First-principles data

PBEsol run on CdZn2S3 [P3m1] (remark: without LO-TO splitting) finished: maximum zone-center phonon frequency (no LO-TO splitting) = 339 1/cm
SCC-DFTB (tight binding) run on cubic Ag (elemental silver) [Fm-3m], +0.75% (001) biaxial strain (remark: doubtful: the k-mesh, or the interpolation on it, may be too coarse) finished: strain energy per atom = -0.558 meV atom⁻¹, half-trace of the in-plane stress tensor (compression negative) = -0.243 GPa
PBEsol run on tetragonal TaW [P4/nmm], superlattice with 2/2 periodicity finished: DOS near EF (about ±0.4 eV) = 0.625 states/eV per atom, polarization-averaged intraband plasma energy = 7.643 eV, bare in-plane plasma frequency ωp,ab = 7.786 eV, Drude plasma energy ħω_p along the c axis = 7.348 eV, mean ρ0 × λ over crystal directions = 7.146 10⁻¹⁶ Ω m², bulk resistivity × MFP, basal plane = 6.867 10⁻¹⁶ Ω m²
PBE run on trigonal ScGaN2 [P3m1], at the lattice parameters of ScInN2 finished: calculated minimum vertical band gap = 1.518 eV
PBEsol run on rock-salt lanthanum monoselenide [Fm-3m], +0.5% (001) biaxial strain (remark: without LO-TO splitting) finished: maximum zone-center phonon frequency (no LO-TO splitting) = 189 1/cm
PBEsol run on trigonal TaNbC [P3m1] finished: mean ρ0 × λ over crystal directions = 27.68 10⁻¹⁶ Ω m², bulk resistivity × MFP, basal plane = 28.95 10⁻¹⁶ Ω m², bulk resistivity × MFP, c direction = 25.46 10⁻¹⁶ Ω m², νH = 0.288, longitudinal acoustic velocity (polycrystalline average) = 6.038 km s⁻¹, isotropic aggregate VS = 3.293 km s⁻¹
PET-OMAD-S (machine-learned potential) run on rock-salt silver(I) bromide, under an applied pressure of 2 GPa finished: V/N = 22 Å^3/atom; vs lab value: AgBr (Fm-3m) at ambient pressure: volume 24.07 Å³/atom (diffraction)
PBEsol run on tetragonal GaBP2 [P-4m2], (001) plane strained biaxially by -1.5%, remaining dimensions unchanged (remark: doubtful: the gap is so narrow that the bands may be crossed or inverted) finished: calculated band gap = 0.0 eV
PET-OMAD-S (machine-learned potential) run on Pb [Fm-3m], at 4 GPa finished: K0 = 61 GPa; vs lab value: Pb (Fm-3m) at ambient pressure: bulk modulus 43 GPa (300 K)
PBEsol run on tetragonal Ga2AlP2Sb [I-4m2], at the lattice parameters of Ga2AlP2As finished: average nearest-neighbor distance = 2.363 Å, mean bond length between the Sb site and its 4 nearest neighbours = 2.521 Å
r²SCAN run on tetragonal RuRhAl2 [P4/mmm], superlattice with 1/1 periodicity (remark: doubtful) finished: DOS near EF (about ±0.4 eV) = 0.374 states/eV per atom
PBEsol run on tetragonal NbGa3 [I4/mmm], -1.5% (001) biaxial strain finished: bulk resistivity × MFP, basal plane = 51.67 10⁻¹⁶ Ω m², bulk resistivity × MFP, c direction = 32.87 10⁻¹⁶ Ω m², strain energy per atom = 7.797 meV atom⁻¹, half-trace of the in-plane stress tensor (compression negative) = -5.605 GPa